{"formula": "Ti2NbGe2", "sg": "P4/mbm, no. 127", "xc": "DFT-PBEsol", "elastic constant C33 [GPa]": 224.2, "elastic constant C44 [GPa]": 110.1, "Poisson's ratio (Hill average)": 0.249, "longitudinal speed of sound in a polycrystal [km/s]": 6.399, "transverse speed of sound in a polycrystal [km/s]": 3.700, "elastic Debye temperature [K]": 487.5}
{"formula": "Y2Ru3Cu", "sg": "R-3m, no. 166", "case": "(0001) in-plane biaxial strain of +3.6%", "xc": "DFT (r2SCAN)", "density of states within about 0.2 eV of the Fermi level [states/eV per atom]": 1.133, "energy relative to the unstrained cell [meV/atom]": 38.10, "mean in-plane stress, positive in tension [GPa]": 9.056}
{"formula": "iron distannide", "sg": "Fddd, no. 70", "case": "↑↓↑↓ spin stacking of (010) planes", "xc": "OFR2", "net magnetic moment [μB per atom]": 0.0}
{"formula": "cobalt disilicide", "sg": "I4/mcm, no. 140", "xc": "hybrid DFT (HSE06)", "density of states within about 0.2 eV of the Fermi level [states/eV per atom]": 0.229}
{"formula": "As4TeO7", "sg": "P-1", "xc": "r2SCAN+D3(BJ)", "density [g/cm³]": 4.217, "mean distance to the nearest neighbour [Å]": 1.788, "lattice constant a [Å]": 6.834, "lattice constant b [Å]": 7.425, "lattice constant c [Å]": 8.817, "mean distance from the Te site to its first shell of neighbours [Å]": 2.398}
{"formula": "Ta3Hf3GeSi2", "sg": "P-62m, no. 189", "xc": "PET-OMat-S (machine-learned potential)", "volume [Å³ per atom]": 18}
{"formula": "B19 TiAu", "case": "under 5 GPa pressure", "xc": "DFT (r2SCAN)", "density of states within about 0.2 eV of the Fermi level [states/eV per atom]": 0.650, "mean Fermi velocity [10⁵ m/s]": 3.940, "spin polarisation near the Fermi level [%]": 28.04, "largest spin moment on one atom [μB]": 0.861, "experiment": "TiAu (orthorhombic Pmma) at ambient pressure: ordered moment 0.15 μB (for Ti, neutron diffraction)"}
{"formula": "Sr2NiAu", "sg": "P6_3/mmc, no. 194", "xc": "WC", "formation energy [eV per atom]": -0.3}
{"formula": "HfNi6Ge6", "sg": "P6/mmm", "case": "-1.5% biaxial strain in the (0001) plane", "xc": "hybrid DFT (HSE06)", "density of states within about 0.4 eV of the Fermi level [states/eV per atom]": 0.393, "energy relative to the unstrained cell [meV/atom]": 6.135, "mean in-plane stress, positive in tension [GPa]": -4.994}
{"formula": "zinc-blende GaN", "sg": "F-43m", "case": "+1.6% uniaxial strain along [110]", "xc": "hybrid DFT (HSE06)", "calculated band gap [eV]": 2.9, "experiment": "unstrained GaN (zincblende, F-43m): band gap 3.3 eV (low temperature)"}
{"formula": "beta-cristobalite-type GeO2", "sg": "I-42d", "xc": "DFT (LDA)", "shear modulus (Hill average) [GPa]": 15.06, "Young's modulus (Hill average) [GPa]": 37.91, "elastic constant C11 [GPa]": 56.71, "elastic constant C12 [GPa]": -4.61, "elastic constant C13 [GPa]": 23.10, "experiment": "GeO2 (amorphous, glass): Young's modulus 43.3 GPa; GeO2 (amorphous, vitreous): shear modulus 18.1 GPa (298 K)"}
{"formula": "SrCaIrGaO6", "sg": "Cm, no. 8", "case": "uniaxial strain ε = -2% along [001]", "xc": "DFT (r2SCAN)", "longest distance from Sr to its first shell of neighbours [Å]": 2.567, "mean transverse strain [%]": 0.745}
{"formula": "Li2MnGeSe4", "sg": "I-42m, no. 121", "xc": "PET-OMat-S (machine-learned potential)", "volume [Å³ per atom]": 24}
{"formula": "Ni2Cu3In5", "sg": "P3m1, no. 156", "xc": "DFT-PBEsol", "lattice constant a [Å]": 3.107, "lattice constant c [Å]": 20.79, "density [g/cm³]": 8.427, "mean distance to the nearest neighbour [Å]": 2.625}
{"formula": "BaPb2Te3", "sg": "P-3m1, no. 164", "case": "(0001) in-plane biaxial strain of -0.5%", "xc": "evGW0@PBEsol", "calculated smallest direct gap [eV]": 1.774, "median energy of the optical transitions [eV]": 3.370}
{"formula": "Au3Cu2", "sg": "R-3m, no. 166", "case": "lattice parameters set to Pd3Cu2 values", "xc": "PET-OMAD-S (machine-learned potential)", "bulk modulus [GPa]": 292}
{"formula": "cesium tetrafluoromanganate(II)", "sg": "I4/mmm, no. 139", "xc": "SevenNet-0 (machine-learned potential)", "bulk modulus [GPa]": 30}
{"formula": "NdBiO2Te", "sg": "P2_1/m, no. 11", "xc": "r2SCAN+SOC", "mean electron effective mass [electron masses]": 1.12}
{"formula": "Mo3RuIrPt", "sg": "Amm2", "case": "-2.4% uniaxial strain along [001]", "xc": "DFT-PBEsol", "volume [Å³ per atom]": 14}
{"formula": "NaInBiH", "sg": "P6_3mc, no. 186", "xc": "DFT (r2SCAN)", "formation energy [eV per atom]": -0.2}
{"formula": "SnVF5", "sg": "Immm, no. 71", "case": "↑↓↑↓ spin stacking of (110) planes", "xc": "DFT (r2SCAN)", "largest spin moment on one atom [μB]": 1.623}
{"formula": "CdGeTeO6", "sg": "P-31m, no. 162", "xc": "mBEEF", "density of states within about 0.4 eV of the Fermi level [states/eV per atom]": 0.585}
{"formula": "CoPtAl6", "sg": "R3m, no. 160", "xc": "DFT (r2SCAN)", "net magnetic moment [μB per atom]": 0.2}
{"formula": "Ti3NbC2N2", "sg": "R3m, no. 160", "case": "uniaxial strain ε = -3% along [11-20]", "xc": "PET-OMat-S (machine-learned potential)", "volume [Å³ per atom]": 10}